{"formula": "SnSSe", "sg": "I41md", "xc": "LDA", "computed maximum gap around the Fermi energy [eV]": 0.380, "computed energy separation between the highest filled and lowest empty states [eV]": 0.380, "lab value": "SnSSe (alloy, P-3m1): band gap 1.59 eV (nanostructure, diffuse reflectance)"}
{"formula": "Zn₃Cd₂MgSe₆", "sg": "P31m, no. 157", "xc": "HSE06", "computed electronic band gap [eV]": 2.3}
{"formula": "WNbCN", "sg": "Cm, no. 8", "case": "(010) surface plane, 7.3 Å thick layer", "xc": "LDA", "specific surface energy [J/m^2]": 3.8}
{"formula": "Bi₈NaKO₁₂I₂", "sg": "Immm, no. 71", "xc": "PBEsol", "me* [mₑ]": 0.33}
{"formula": "C", "sg": "R-3m", "case": "sheet, 3 layers", "xc": "rev-vdW-DF2", "WF [eV]": 4.5, "lab value": "C (graphene, P63/mmc): work function 4.34 eV (monolayer, film)"}
{"formula": "BeGePAs", "sg": "R3m, no. 160", "xc": "PBE", "volume per atom [Å³ per atom]": 19}
{"formula": "W₆C₅", "sg": "C2/m, no. 12", "case": "(010) surface plane, 4.6 Å thick layer", "xc": "PBE", "DOS within ~0.2 eV of EF [states/eV per atom]": 0.675}
{"formula": "AlGaAu", "sg": "F4̄3m, no. 216", "xc": "PBE", "remark": "without LO-TO splitting", "maximum zone-center phonon frequency (no LO-TO splitting) [1/cm]": 218}
{"formula": "TiZr₂N₃", "sg": "I4/mmm, no. 139", "case": "(001) surface plane, 13.5 Å thick layer", "xc": "PBE", "specific surface energy [J/m^2]": 1.1}
{"formula": "YScN2", "sg": "P4/nmm", "case": "(100) surface, 10.1 Å film", "xc": "vdW-DF-cx", "computed electronic band gap [eV]": 0.6}
{"formula": "CdGdCsTe₃", "sg": "Cmcm, no. 63", "case": "Sb substitutional on Te (3-fold site), 1 in every 18 substituted", "xc": "r2SCAN", "total spin magnetic moment of the cell [μB]": 41, "largest on-site spin moment [μB]": 7.017}
{"formula": "Ge₃SSeTe", "sg": "Cm, no. 8", "case": "neutral antisite Se on the Te sublattice, 24-atom supercell, elemental reference states", "xc": "rSCAN", "remark": "doubtful: it includes the strain energy of another functional's geometry", "E_f [eV]": -0.4}
{"formula": "LiSbSe₂", "case": "Cl substitutional on Se (6-fold site) in a sheet, 1 in every 16 substituted", "xc": "PBEsol", "lattice parameter a [angstrom]": 3.994, "separation of the outermost nuclei along the surface normal [angstrom]": 8.532, "⟨d⟩ from the doped site to its 6 NNs [angstrom]": 2.929, "per-atom area change ΔA/A0 [%]": 1.570}
{"formula": "Al₃Sc₅N₈", "sg": "C2/m, no. 12", "xc": "mBJ", "computed maximum gap around the Fermi energy [eV]": 1.482, "computed energy separation between the highest filled and lowest empty states [eV]": 1.482}
{"formula": "SnGeSeTe", "sg": "R3m, no. 160", "case": "(112̄0) surface plane, 8.3 Å thick layer", "xc": "PBEsol", "computed smallest direct gap [eV]": 0.683}
{"formula": "WNb₂", "sg": "Fmmm, no. 69", "case": "(001) surface plane, 20.6 Å thick layer", "xc": "PBE", "remark": "doubtful: it includes the strain energy of another functional's geometry", "specific surface energy [J/m^2]": 2.1}
{"formula": "monoclinic ZrO₂", "case": "(010) surface plane, 10.4 Å thick layer", "xc": "rigid-ion Morse (force field)", "specific surface energy [J/m^2]": 3.9, "lab value": "ZrO2 (monoclinic, P21/c): mean surface energy 2.9 J/m² (surface enthalpy, hydrated surface, averaged over facets, calorimetry on nanoparticles)"}
{"formula": "Nb₂Se₃", "sg": "P2₁/m, no. 11", "case": "(010) surface plane, 5.2 Å thick layer", "xc": "PET-MAD-S 1.6 (machine-learned potential)", "specific surface energy [J/m^2]": 0.8}
{"formula": "NiTiSi₄", "sg": "R3̄m, no. 166", "case": "(112̄0) surface plane, 5.5 Å thick layer", "xc": "PBE", "WF [eV]": 4.4}
{"formula": "YScAl4N6", "sg": "Cm", "xc": "PET-MAD-S 1.6 (machine-learned potential)", "volume per atom [Å³ per atom]": 10}
{"formula": "cubic SnMg₂", "case": "(110) surface plane, 11.9 Å thick layer", "xc": "PBE+D3(BJ)", "remark": "doubtful", "DOS within ~0.2 eV of EF [states/eV per atom]": 0.081}
{"formula": "PtFeSi₄", "sg": "R3̄m, no. 166", "xc": "PET-OMat-S (machine-learned potential)", "ΔEf [eV atom⁻¹]": -0.4}
{"formula": "O3-NaCoO2", "sg": "R-3m", "xc": "PBE", "remark": "doubtful: it includes the strain energy of another functional's geometry", "ΔEf [eV atom⁻¹]": -1.3}
{"formula": "bcc W", "case": "substitutional Mo, x_Mo = 12.5%", "xc": "revPBE", "DOS within ~0.4 eV of EF [states/eV per atom]": 0.507}